Simulation summary

ordered Ga0.5Al0.5N (P3m1), -2.4% biaxial strain in the (0001) plane
functional: PBEsol on HSE06 bands with spin–orbit coupling
electron mobility averaged over all directions at 300 K: 936.4 cm²/(V s)
300 K electron mobility averaged within the strain plane: 918.9 cm²/(V s)
μe,⊥(300 K) along the strain-plane normal: 971.5 cm²/(V s)
orientation-averaged mobility of holes at 300 K: 44.73 cm²/(V s)
in-plane averaged hole mobility μh (strained plane, T = 300 K): 57.72 cm²/(V s)
hole mobility μh normal to the plane of strain at 300 K: 18.74 cm²/(V s)
experiment: Ga0.5Al0.5N (alloy, P63mc): electron mobility = 33.6 cm²/(V s) (film, doped, 1.4e+18 carriers per cm³, 295 K, Hall mobility, van der Pauw Hall effect); Ga0.5Al0.5N (alloy, wurtzite, P63mc): hole mobility = 2.7 cm²/(V s) (film, 2.2e+17 carriers per cm³, p-type, Mg-doped, on AlN/sapphire template)

face-centered cubic Rh, at 20 GPa
functional: r2SCAN
V/N: 13.0 Å³/atom
experiment: Rh (Fm-3m) at ambient pressure: volume = 13.75 Å³/atom (diffraction)